DFT results

At the HSE06 level, a RbKMgH4(100) slab in #107 (4.1 Å slab) shows a calculated min. direct gap of 3.521 eV.
At the r²SCAN level, a double perovskite Ba2CdTeO6(110) slab (8.8 Å slab) shows a calculated min. direct gap of 1.399 eV. Experimentally, bulk Ba2CdTeO6 (I4/m) has a band gap of 3.3 eV (powder, diffuse reflectance).